Calculated properties

With PBEsol, we obtain for Al₄CN₃Ti₈ (space group P-3m1) (under biaxial strain of -2% in the (0001) plane) a calculated bandgap of 0.00 eV. Calculations on YAgSTe (space group Pmm2) (+2% biaxial strain in the (001) plane, other dimensions held) with r²SCAN (remark: doubtful) yield a conduction-band effective mass of 0.48 m_e. With WC, we obtain for hexagonal BaBr2 (space group P-62m) a calculated minimum direct band gap of 4.032 eV. With PET-OMat-S+D3(BJ) (machine-learned potential), we obtain for stannite CZTSe ((001)-plane biaxial strain: +2.4%, cell clamped out of plane) a strain energy Es of 10.61 meV per atom and an average of the two in-plane principal stresses (tension taken as positive) of 2.938 GPa. Calculations on CaO₆PbTi₂ (space group Pmm2) with PBEsol yield an atomic volume of 12.6 Å3/atom. Calculations on fluorite cadmium fluoride (space group Fm-3m) with PBE0@PBE yield a calculated minimum direct band gap of 6.470 eV. Experiment gives it a smallest direct gap of 8.4 eV. With PBEsol, we obtain for AgAl₃Ni (space group P3m1) an enthalpy of formation of -0.33 eV/atom. With PET-OMat-S (machine-learned potential), we obtain for ordered In₀.₇₅Sc₀.₂₅N (space group Pm) (fixed In₃AlN₄ cell) a K0 of 171 GPa. Calculations on Nb₂O₈VW (space group Pmmm) with r²SCAN yield an average DOS within approximately ±0.4 eV of the Fermi level of 0.381 states/eV per atom, a near-EF spin polarization of 35.02 % and a maximum site-projected spin moment of 1.900 μ_B. With r²SCAN, we obtain for AgGaSeTe (space group P3m1) a calculated bandgap of 0.00 eV. Calculations on Co₂FeSn₃ (space group Cmmm) with PBEsol yield an enthalpy of formation of -0.11 eV/atom. With PBE+U, we obtain for cubic perovskite CaO₃V (at p = 12 GPa) an average DOS within approximately ±0.2 eV of the Fermi level of 0.247 states/eV per atom and a near-EF spin polarization of 100 %. Calculations on Pb2ZrTiO6 (space group Amm2) with SevenNet-0 (machine-learned potential) (remark: without LO-TO splitting) yield a top zone-centre optical mode of 779 cm⁻¹. Calculations on ordered SrZr₀.₅Ti₀.₅O₃ (space group Amm2) (at p = 6 GPa) with PBEsol yield a unit-cell parameter a of 7.869 Å, a b of 5.659 Å, a c of 5.694 Å, a D_calc of 5.374 g cm⁻³, a ⟨dNN⟩ of 2.055 Å and a distance from strontium to the closest atom in its first coordination shell of 2.617 Å. With HSE06@PBE, we obtain for Ge₂N₂O (space group Cmc2₁) a calculated bandgap of 4.27 eV. With r²SCAN+rVV10, we obtain for I₆KNa₂Sb (space group P4/m) (remark: doubtful: it includes the strain energy of another functional's geometry) an enthalpy of formation of -1.10 eV/atom. With rigid-ion Morse (force field), we obtain for perovskite gadolinium scandate (under uniaxial strain of +1.5% in the [100] direction) an atomic volume of 12.8 Å3/atom. When unstrained GdScO3 (Pnma) is measured, the volume is 12.47 Å³/atom (diffraction). With SevenNet-0 (machine-learned potential), we obtain for Y3TaO7 (space group C2221) an atomic volume of 13.7 Å3/atom. In experiments on it, the volume is 13.17 Å³/atom (diffraction). Calculations on ordered PbHf₀.₅Ti₀.₅O₃ (space group I4/m) with r²SCAN yield an atomic volume of 13.0 Å3/atom. With LDA, we obtain for Au₂HgN (space group P4/mmm) (remark: doubtful: it includes the strain energy of another functional's geometry) an enthalpy of formation of 0.86 eV/atom. Calculations on KLaTi2O6 (space group P4/mmm) with r²SCANh yield a calculated bandgap of 3.05 eV. Calculations on cubic cesium lead bromide (+5.4% shear, axes [001] and [110]) with HSE06@PBE yield a calculated minimum direct band gap of 1.890 eV. With mBJ, we obtain for Cu₅Na₃O₄ (space group Cm) a calculated minimum direct band gap of 1.333 eV. With WC, we obtain for IrPtW₂ (space group Pmm2) (remark: doubtful: it includes the strain energy of another functional's geometry) an enthalpy of formation of -0.30 eV/atom. Calculations on moissanite-6H (silicon carbide) (at 12 GPa, starting from the P63mc structure (form 2)) with revTPSS yield an atomic volume of 9.8 Å3/atom. When SiC (6-layer polytype, P63mc) at ambient pressure is measured, the volume is 10.36 Å³/atom (diffraction). With WC, we obtain for AlGaO₃ (space group R3c) a direction-averaged hole mass mh (harmonic mean) of 1.491 m_e. With r²SCAN, we obtain for ordered Cd₀.₅Zn₀.₅S₀.₇₅Se₀.₂₅ (space group P3m1) a K0 of 63 GPa. With r²SCAN+D3(BJ), we obtain for HfZrSe2Te2 (space group P-3m1) (+3% biaxial strain in the (0001) plane) an atomic volume of 29.2 Å3/atom. Calculations on PdNi4 (space group R-3m) (no spin) with PBEsol yield an atomic volume of 11.3 Å3/atom. With PBE, we obtain for a sheet of MoSeTe (+0.5% biaxial strain in its plane) a lowest zone-center optical phonon frequency (negative if imaginary) of 133.0 cm⁻¹. Calculations on ordered Hf₀.₅Zr₀.₅TaSi₂ (space group Pmm2) ((001)-plane biaxial strain: +3%, cell clamped out of plane) with LDA yield an average DOS within approximately ±0.2 eV of the Fermi level of 0.442 states/eV per atom, a strain energy Es of 33.54 meV per atom and an average of the two in-plane principal stresses (tension taken as positive) of 10.28 GPa. With PBEsol, we obtain for CoNiSi₂ (space group Pmm2) (uniaxial [001] strain of -1.5%, laterally clamped) an average DOS within approximately ±0.2 eV of the Fermi level of 0.402 states/eV per atom, a mean carrier speed at the Fermi energy of 3.704 10⁵ m/s, a near-EF spin polarization of -21.71 %, a maximum site-projected spin moment of 0.268 μ_B, a strain energy Es of 3.574 meV per atom and a uniaxial tensile stress (negative in compression) of -6.840 GPa.